First-principles data

r2SCAN+rVV10 predicts that the magnesium beryllium telluride MgBeTe₂ (Pmc2₁, No. 26) has a volume of 28 Å³ per atom.
r2SCAN+U gives PtAu2CrO6 (Pc) a density of 9.97 g/cm³, an energy above competing phases of 30 meV/atom and a states at Fermi level of 0.30 per eV per atom.
r2SCAN+rVV10 gives ZnSnO (Pm) a volume of 20 Å³ per atom.
DFT-r2SCAN predicts that TiMn intermetallic (Pm3̄m, No. 221) has a shear modulus of 55 GPa and a Young's modulus of 136 GPa.
DFT-r2SCAN predicts that Zn2O (P21) has a volume of 13 Å³ per atom.
DFT-r2SCAN gives the radium osmium oxide RaOs₂O₆ (P1̄, No. 2) a formation energy of -1.7 eV per atom.
DFT-r2SCAN gives the vanadium manganese hydride VMnH₄ (P4/mmm, No. 123) a formation energy of -0.2 eV per atom.
DFT-r2SCAN gives the (0001) face of titanium indium nitride Ti₂InN (P6₃/mmc, No. 194) a surface energy of 1.8 J/m².
PBEsol+DMFT at 600 K, paramagnetic predicts that MnSi₂B₂O₈ (P3̄c1, No. 165) (double counting: following, bands: pbesol, kelvin: 600) has a gap of the paramagnet by DMFT of 6.8 eV, a paramagnet's largest lasting local moment along one axis by DMFT of 4.90 μB and a largest instantaneous local moment along one axis by DMFT of 4.91 μB.
DFT-r2SCAN gives Y₂Fe₈Os₃Be₆ intermetallic (R3̄m, No. 166) a volume of 13 Å³ per atom.
DFT-r2SCAN gives Y₃Cu₅ intermetallic (Cmcm, No. 63) a formation energy of -0.2 eV per atom.
r2SCAN+rVV10 gives AcAgPo2 (R-3m) a density of 8.90 g/cm³, an energy above competing phases of 196 meV/atom and a cohesive energy of 3.84 eV/atom.
DFT-r2SCAN predicts that the lanthanum gold carbide LaAu₃C₃ (Cm, No. 8) has a net magnetic moment of 0.0 μB per atom.
Experiment gives Pd3Pb (Pm-3m) a formation enthalpy of -0.307 eV per atom (give or take 0.032, by direct synthesis calorimetry). DFT-r2SCAN predicts that L12 Pd₃Pb has a formation energy of -0.3 eV per atom.
r2SCAN+rVV10 predicts that CaAg₂ intermetallic (Imma, No. 74) has a calculated band gap of 0.0 eV.
DFT-r2SCAN predicts that the indium tungsten oxide In₂WO₃ (P1, No. 1) has a density of 7.17 g/cm³, a cohesive energy of 5.07 eV/atom and a states at Fermi level of 0.29 per eV per atom.